{"compound": "Al4AsN2P", "space_group": "R3m", "method": "HSE", "calculated energy gap [eV]": 0.00}
{"compound": "MnSn2Te4", "space_group": "R-3m", "system": "at the lattice parameters of Ge2MnTe4", "method": "v2-sregTM", "calculated energy gap [eV]": 0.00}
{"compound": "orthorhombic BCr2", "system": "ε_[100] = +1.5%, uniaxial", "method": "HSE", "calculated energy gap [eV]": 0.00, "experimental value": "unstrained BCr2 (Fddd): band gap = 0 eV (a metal, no gap)"}
{"compound": "Zr2InN", "space_group": "P63/mmc", "system": "+1.6% biaxial strain in the (0001) plane", "method": "r²SCAN", "calculated energy gap [eV]": 0.00}
{"compound": "C6H16I2N2Pd", "space_group": "C2/c", "system": "P = 2 GPa", "method": "M05", "calculated energy gap [eV]": 3.51}
{"compound": "CdSSnTe", "space_group": "R3m", "method": "r2SCAN0", "calculated energy gap [eV]": 1.13}
{"compound": "TlAlO2", "space_group": "Ima2", "system": "on the lattice of TlGaO2", "method": "r2SCANh", "calculated energy gap [eV]": 3.76}
{"compound": "ordered Hf0.125Ti0.875O2", "space_group": "P1", "system": "ε_[001] = +2%, uniaxial", "method": "HSE", "calculated energy gap [eV]": 3.96}